compound & symmetry & theory & remark & result & experiment \\
\hline
InGeTe3 & P-31m & Boltzmann equation in r2SCAN+rVV10 & - & share of the lattice thermal conductivity that is tunnelling between modes at 300 K by the Boltzmann equation in r2SCAN 5.89 %; ratio of the best direction's lattice thermal conductivity to the worst's at 300 K by the Boltzmann equation in r2SCAN 2.96; lattice thermal conductivity in its worst direction at 300 K by the Boltzmann equation in r2SCAN 0.76 W/(m K); mean width of the phonons, as a share of their frequency, at 300 K by the Boltzmann equation in r2SCAN 2.74 %; mean lattice thermal conductivity at 300 K by the Boltzmann equation in r2SCAN 1.75 W/(m K) & InGeTe3 (R-3): thermal conductivity = 0.75 W/(m K) (polycrystal, 95% dense, 295 K, laser flash) \\
Zr3SiO & No. 63 & r²SCAN & - & phonon-limited resistivity at 300 K along the best direction in r2SCAN, with any correction for spin-orbit coupling 22.78 μΩ cm & - \\
Ca3CdO4 & No. 59 & r²SCAN & - & lattice thermal conductivity along a at 300 K by the Boltzmann equation in r2SCAN 24.60 W/(m K); lattice thermal conductivity along b at 300 K by the Boltzmann equation in r2SCAN 10.21 W/(m K); lattice thermal conductivity along c at 300 K by the Boltzmann equation in r2SCAN 8.89 W/(m K); free path beyond which half of the heat is carried at 300 K by the Boltzmann equation in r2SCAN 128.3 nm; mean lattice thermal conductivity with one isotope of each element at 300 K by the Boltzmann equation in r2SCAN 14.77 W/(m K); share of the heat-carrying phonons' scattering that is by four-phonon collisions at 300 K by the Boltzmann equation in r2SCAN 7.3 % & - \\
ZnO & - & r²SCAN & - & lattice thermal conductivity in its best direction at 300 K by the Boltzmann equation in r2SCAN 53.28 W/(m K) & - \\
Cu11O2(AsO4)6 & No. 2 & r2SCAN+U & - & formation energy -1.12 eV per atom & - \\
MgMnZr2O6 & No. 146 & r²SCAN & - & volume 11.8 Å³ per atom & - \\
TbFe2Al & P-3m1 & r²SCAN & 4f moments left out & magnetic moment 1.08 μB per atom & - \\
LaSnSbO6 & P312 & r²SCAN & - & shear modulus 58 GPa; Young's modulus 153 GPa & - \\
K2AgRhI6 & P-3m1 & r2SCAN+rVV10 & - & volume 37.7 Å³ per atom & - \\
Hf5C4N & No. 12 & r2SCAN, from the optical spectrum & - & plasma energy of the free electrons 4.86 eV & - \\
Sc2SbTe & R-3m & r2SCAN+rVV10 & - & formation energy -1.25 eV per atom & - \\
ErCoRu & No. 74 & r²SCAN & - & density 11.11 g/cm³; energy above competing phases -2 meV/atom; states at Fermi level 0.54 per eV per atom & - \\